Simulation summary

We ran r²SCAN on tetragonal AgCd2InS4 (I-42m, no. 121) ((001) in-plane biaxial strain of -4.5%) and found that its volume is 24.3 Å³ per atom.

We ran AM05 on monoclinic Sc2SnSe2S2 (Cm, no. 8) and found that its volume is 24.4 Å³ per atom.

When rhombohedral HgGa4P4Se (R3m, no. 160) ((0001) in-plane biaxial strain of -0.75%) is calculated with PET-MAD-S 1.6 (machine-learned potential), the volume is 21.4 Å³ per atom.

Measurements on NO2 (P21/c) at ambient pressure find a volume of 13.54 Å³/atom (228 K, diffraction). When NO2 (P-1) (at 4 GPa) is calculated with r2SCAN+D4, the volume is 10.6 Å³ per atom.

When hexagonal Sc2AsTe (P63/mmc, no. 194) ((0001) in-plane biaxial strain of -1%) is calculated with TM, the volume is 22.1 Å³ per atom.

When Ta2Mo2C3 (R3m) is calculated with optPBE-vdW, the volume is 12.0 Å³ per atom.

When orthorhombic K2PdSe2 (Immm, no. 71) is calculated with PBEsol, the volume is 26.3 Å³ per atom.

We ran r²SCAN on W5Fe (P4/mmm) and found that its volume is 15.3 Å³ per atom.

We ran SG4 on tetragonal AlTiTa (P4/nmm, no. 129) and found that its volume is 16.8 Å³ per atom.

We ran HSE06 on tetragonal Bi2O2Te (I4/mmm, no. 139) and found that its volume is 20.1 Å³ per atom.

When BiInF4 (C2/c) is calculated with r²SCAN, the volume is 19.5 Å³ per atom.

When rhombohedral Ca3La4O9 (R32, no. 155) is calculated with r²SCAN, the volume is 17.5 Å³ per atom.

We ran PBEsol on monoclinic LuNbSe4 (C2/c, no. 15) and found that its volume is 23.2 Å³ per atom.

We ran vdW-DF-cx on Hf2TaCN2 (I4mm) and found that its volume is 11.4 Å³ per atom.

Experiment gives KNO2 (Cm) a volume of 18.41 Å³/atom (diffraction). We ran SevenNet-0+D3(BJ) (machine-learned potential) on monoclinic KNO2 (C2, no. 5) and found that its volume is 18.8 Å³ per atom.

We ran LDA on rhombohedral KAgCl2 (R-3m, no. 166) and found that its volume is 32.8 Å³ per atom.

As measured, unstrained As2Te3 (C2/m) has a volume of 28.35 Å³/atom (300 K, diffraction). We ran r2SCAN+D3(BJ)+SOC on monoclinic As2Te3 (under uniaxial strain of -3% in the [001] direction) and found that its volume is 28.7 Å³ per atom.

In experiments on unstrained Ag3Sn (Pmmn), the volume is 18.49 Å³/atom (diffraction). We ran TM on epsilon-Ag3Sn (under uniaxial strain of +1.5% in the [010] direction) and found that its volume is 18.2 Å³ per atom.

We ran r²SCAN on tetragonal AlBN2 (P-4m2, no. 115) (at 2.5 gigapascals) and found that its volume is 8.0 Å³ per atom.

We ran MACE-MPA-0 (machine-learned potential) on WRu5N3 (P3m1) and found that its volume is 11.6 Å³ per atom.

Measurements on InN (P63mc) find a volume of 15.39 Å³/atom (diffraction). When rock salt InN (Fm-3m, no. 225) is calculated with PBEsol, the volume is 12.5 Å³ per atom.

When monoclinic ordered Ba0.5Sr0.25Ca0.25S (P2/m, no. 10) is calculated with r2SCAN+SOC, the volume is 29.1 Å³ per atom.

We ran PBEsol on monoclinic Al4NPBi2 (Pm, no. 6) and found that its volume is 21.8 Å³ per atom.

When tetragonal CaSnS2 (P4/nmm, no. 129) (initialized as orthorhombic Pmn2_1) is calculated with HSE06, the volume is 24.1 Å³ per atom.